Formula & Space group & System & Theory & Remark & Result & measured \\
\hline
InN & P$\bar{6}$m2 & - & DFT-LDA & - & density of states N(E) averaged over approximately E$_F$ ± 0.2 eV 0.186 states/eV per atom; average electron speed at the Fermi level 3.971 10⁵ m/s & - \\
AlCu$_2$Ir & I4/mmm & on the lattice of NiCu2Al & DFT (r2SCAN) & - & density of states N(E) averaged over approximately E$_F$ ± 0.2 eV 0.438 states/eV per atom; average electron speed at the Fermi level 5.866 10⁵ m/s; intraband plasma frequency ω$_p$ (isotropic average) 6.324 eV; intraband plasma energy for polarisation parallel to the basal plane 6.060 eV; ħω_p,c 6.821 eV; (ρλ)_avg over directions 8.346 10⁻¹⁶ Ω m² & - \\
CdS & P3$_1$21 & - & SevenNet-l3i5 (machine-learned potential) & - & average volume per atom 23.3 Å³/atom & CdS (F-43m): volume = 24.81 Å³/atom (diffraction) \\
ordered BeMgS$_{0.5}$Te$_{1.5}$ & P$\bar{4}$m2 & - & DFT (r2SCAN) & - & theoretical band gap 2.39 eV & - \\
La2ZnTiO6 & R-3 & - & hybrid DFT (HSE06) & - & ΔH$_f$ -3.16 eV/atom & - \\
ZnAg$_2$Sc & Fm$\bar{3}$m & - & HISS & - & elastic stiffness constant C$_{44}$ 47.80 GPa; ν$_H$ 0.368 & - \\
ordered Ga$_{0.4}$Al$_{0.6}$Sb & Imm2 & - & DFT (PBEsol) & - & average volume per atom 29.0 Å³/atom & - \\
CaRh2Zn2B & P4/mmm & - & DFT (PBEsol) & - & average volume per atom 15.5 Å³/atom & - \\
SnTe & Pnma & -1% biaxial strain in the (100) plane & r2SCAN+rVV10 & - & distance from tellurium to the furthest atom in its first coordination sphere 2.978 Å; out-of-plane strain normal to (100) 0.330 % & - \\
HfSr$_2$S$_4$ & Pbam & - & DFT (PBEsol) & - & CBM effective mass 0.52 mₑ & - \\
IrCaAs & P$\bar{6}$m2 & - & DFT (r2SCAN) & - & density of states N(E) averaged over approximately E$_F$ ± 0.2 eV 0.585 states/eV per atom; average electron speed at the Fermi level 5.439 10⁵ m/s; intraband plasma frequency ω$_p$ (isotropic average) 5.783 eV; intraband plasma energy for polarisation parallel to the basal plane 6.840 eV; ħω_p,c 2.603 eV; (ρλ)_avg over directions 10.56 10⁻¹⁶ Ω m² & - \\
wurtzite ZnTe & P6$_3$mc & -2.4% biaxial strain in the (10-10) plane & rev-vdW-DF2 & - & average volume per atom 28.7 Å³/atom & unstrained ZnTe (P63mc): volume = 27.59 Å³/atom (diffraction) \\
NiWTi$_2$ & Fm$\bar{3}$m & +1% uniaxial strain along [001] & DFT (PBEsol) & - & average volume per atom 14.3 Å³/atom & - \\
OsFrF$_6$ & R$\bar{3}$m & - & DFT (PBEsol) & - & elastic stiffness constant C$_{44}$ 2.71 GPa; ν$_H$ 0.319; aggregate compressional wave velocity V$_P$ 1.865 km s⁻¹; transverse elastic wave velocity in the polycrystal 0.962 km s⁻¹; Debye temperature Θ$_D$ from the average sound velocity 118.8 K & - \\
In$_5$AgLa & P4/mmm & - & PBEsol+D3(BJ) & - & density of states N(E) averaged over approximately E$_F$ ± 0.4 eV 0.413 states/eV per atom & - \\
AlScIn$_2$O$_6$ & R$\bar{3}$ & - & r2SCAN+rVV10 & - & CBM effective mass 0.35 mₑ & - \\
MnIrCo4 & F-43m & - & DFT (PBEsol) & - & density of states N(E) averaged over approximately E$_F$ ± 0.2 eV 0.935 states/eV per atom; VRH shear modulus G 103.2 GPa; Hill-averaged Young's modulus 270.1 GPa; elastic stiffness constant C$_{11}$ 346.3 GPa; elastic stiffness constant C$_{12}$ 180.4 GPa; elastic stiffness constant C$_{44}$ 119.4 GPa & - \\
PtScP & P$\bar{6}$m2 & - & hybrid DFT (HSE06) & - & K$_0$ 149 GPa & - \\
ordered GaAs$_{0.4}$Sb$_{0.6}$ & Imm2 & on the lattice of Al5As2Sb3 & DFT (r2SCAN) & without LO-TO splitting & ω$_{max}$(Γ) 250 cm-1 & - \\
HfK$_2$H$_6$ & P$\bar{6}$2m & +1% biaxial strain in the (0001) plane & PET-MAD-S 1.6 (machine-learned potential) & - & E(ε) − E(0) 0.711 meV atom⁻¹; average in-plane normal stress (+ tensile, − compressive) 0.908 GPa & - \\
Mg5InAl & P4/mmm & - & DFT (PBEsol) & doubtful: the k-mesh, or the interpolation on it, may be too coarse & density of states N(E) averaged over approximately E$_F$ ± 0.2 eV 0.357 states/eV per atom & - \\
Ru2CdAl3 & Cmmm & - & r2SCAN-L & doubtful: it includes the strain energy of another functional's geometry & ΔH$_f$ -0.39 eV/atom & - \\
β-Ga2O3 & C2/m & +1% uniaxial strain along [010] & DFT (PBEsol) & without LO-TO splitting & ω$_{max}$(Γ) 732 cm-1 & Ga2O3 (C2/m): highest zone-centre phonon = 767 cm⁻¹ (at room temperature, by Raman scattering, on a single crystal) \\
NbLaBa$_2$O$_6$ & I4/m & - & DFT (r2SCAN) & - & one-third of the trace of the high-frequency dielectric tensor 4.491; directionally averaged long-wavelength refractive index 2.119; n$_e$ − n$_o$ 0.033 & - \\